Calculated properties

Within PET-OMat-S (machine-learned potential), TaNb3P2N2 [Pm, monoclinic] is found to have a volume of 13.8 Å³ per atom. Within MACE-MPA-0 (machine-learned potential), CoCuAl2 [Cmmm, orthorhombic] is found to have a volume of 14.6 Å³ per atom. Within PBEsol, Cd2Hg3Se2Te3 [Imm2, orthorhombic] is found to have a volume of 32.1 Å³ per atom. As measured, ScN (Fm-3m) has a volume of 11.46 Å³/atom (diffraction). Within r2SCAN, rock salt ScN is found to have a volume of 11.5 Å³ per atom. B4AsN3 [P-43m] was studied in GFN1-xTB (tight binding), where its volume equals 7.7 Å³ per atom. MgVPO6 [Cm, monoclinic] was studied in r2SCAN, where its volume equals 11.8 Å³ per atom. Experiment gives SrZnO2 (Pnma) a volume of 13.90 Å³/atom (diffraction). Within rigid-ion Morse (force field), SrZnO2 [Pnma, orthorhombic] is found to have a volume of 13.9 Å³ per atom. AgCuIn4 [I422, tetragonal] was studied in r2SCAN, where its volume equals 20.9 Å³ per atom. Within r2SCAN+rVV10, RuIr [P4/mmm, tetragonal] is found to have a volume of 13.8 Å³ per atom. Experimentally, Ag2S (P21/c) has a volume of 18.93 Å³/atom (diffraction). Ag2S [Cmcm, orthorhombic] was studied in PET-OMAD-S (machine-learned potential), where its volume equals 18.9 Å³ per atom. Within PBEsol, MnGe [P213] is found to have a volume of 12.8 Å³ per atom. Within PBE+D3, CsRbO6Cl2 [R3m] (remark: doubtful: it relaxed to a cell whose proportions differ from the given one's by over 8%) is found to have a volume of 18.8 Å³ per atom. ordered AlAs0.5Sb0.5 [Cm, monoclinic] was studied in revPBE+D3, where its volume equals 26.3 Å³ per atom. Within r2SCAN, Ti3Nb2Ru5 [P2/m, monoclinic] is found to have a volume of 15.0 Å³ per atom. Within MACE-MPA-0 (machine-learned potential), AuCuHgI4 [P222] is found to have a volume of 37.6 Å³ per atom. In3GaSeS3 [Pm] was studied in PBE+D3(BJ), where its volume equals 25.8 Å³ per atom.